## cubic Rb2NaYF6 (#225)
PBE results
volume: 18 Å³/atom
lab value: volume = 17.59 Å³/atom (diffraction)

## rhombohedral NaFe5O8 (#166)
r2SCAN+U results
energy of formation: -1.7 eV/atom

## LiPb (R-3m)
r²SCAN results
energy of formation: -0.2 eV/atom
lab value: LiPb (ζ): formation enthalpy = -61.2 kJ/mol

## ZrBeSi (P63/mmc)
r²SCAN results
shear modulus: 123 GPa
Young's modulus: 287 GPa

## SiPN3 (Cc)
DD-r2SCANH results
excess of the least direct gap over the band gap by DD-r2SCANH: 0.08 eV

## YBr3 (R-3)
r2SCAN+D4 results
net moment: 0.0 μB/atom

## Ta7Ni (Pm-3)
PBE results
energy of formation: 0.0 eV/atom

## rhombohedral Na3Ni4Se8 (#166)
r2SCAN+rVV10 results
largest atomic moment: 0.84 μB
magnetisation: 0.11 T
size of the spin polarisation at Fermi level: 92 %
lead of parallel spins over the best other order: 8 meV per magnetic atom

## monoclinic H5O2I (#12)
optB86b-vdW results
net moment: 0.0 μB/atom

## tetragonal CsFeCrO4 (#82)
PBE results
largest atomic moment: 3.10 μB
magnetisation: 0.25 T
size of the spin polarisation at Fermi level: 100 %
lead of parallel spins over the best other order: 62 meV per magnetic atom

## RbClO4 (I41/amd)
PBE results
calculated band gap: 5.3 eV

## tetragonal LaIr2GaSn (#129)
PBE results
net moment: 0.0 μB/atom

## orthorhombic Ce2Ru5Si4 (#69)
r²SCAN results
volume: 17 Å³/atom

## Na2Al2Si3C5 (R3m)
HSE06 results
net moment: 0.0 μB/atom

## monoclinic Bi2TcO5 (#12)
HSE06 results
net moment: 0.0 μB/atom

## NbFeSb half-Heusler
PBE results
energy of formation: -0.3 eV/atom

## tetragonal Fe2IrSi (#129)
r²SCAN results
density: 11.43 g/cm³
cohesive energy: 5.68 eV/atom
states at Fermi level: 0.247 per eV per atom

## HfTaIr6 (P4/mmm)
PBE results
volume: 15 Å³/atom

## tetragonal LiErO2 (#141)
HSE06 results
remark: 4f levels left out
calculated least direct gap: 6.04 eV

## tetragonal Fr2TaOF5 (#107)
DD-r2SCANH with spin-orbit coupling results
calculated band gap: 9.4 eV

## rhombohedral Fe3CrO6 (#155)
HSE06 results
energy of formation: -1.9 eV/atom

## hexagonal Li2ZrSe3 (#193)
PBE results
density: 4.49 g/cm³
cohesive energy: 4.17 eV/atom
states at Fermi level: 0.05 per eV per atom

## trigonal RbAg2FeV2O8 (#147)
r²SCAN results
density: 5.09 g/cm³
energy above competing phases: -7 meV/atom
cohesive energy: 5.00 eV/atom

## triclinic Gd2Pt12B5 (#1)
r²SCAN results
density: 16.11 g/cm³
energy above competing phases: 26 meV/atom
cohesive energy: 6.27 eV/atom
states at Fermi level: 0.28 per eV per atom

## orthorhombic perovskite CsCaI3
HSE06 results
calculated least direct gap: 5.15 eV

## tetragonal RbFeO2 (#122)
PBE results
volume: 17 Å³/atom
lab value: RbFeO2 (Pbca): volume = 16.86 Å³/atom (298 K, diffraction)

## monoclinic Ba2SrMoO6 (#14)
HSE06 results
calculated band gap: 3.6 eV

## Au2In3Sb (I-42d)
r²SCAN results
density: 9.77 g/cm³
cohesive energy: 2.97 eV/atom
states at Fermi level: 0.319 per eV per atom

## rhombohedral Ba4Gd4Th12As19 (#160)
r2SCAN+rVV10 results
energy of formation: -1.6 eV/atom

## orthorhombic Re2TcNi2 (#63)
r2SCAN+rVV10 results
density: 15.26 g/cm³
cohesive energy: 6.54 eV/atom
states at Fermi level: 0.732 per eV per atom

## alpha-AgSbS2 (C2/c)
r²SCAN results
density: 5.03 g/cm³
energy above competing phases: -10 meV/atom
cohesive energy: 3.09 eV/atom
lab value: density = 5.36 g/cm³ (miargyrite)

## orthorhombic BaHgGeSe4 (#40)
HSE06 results
calculated least direct gap: 2.12 eV
lab value: band gap = 2.49 eV (powder)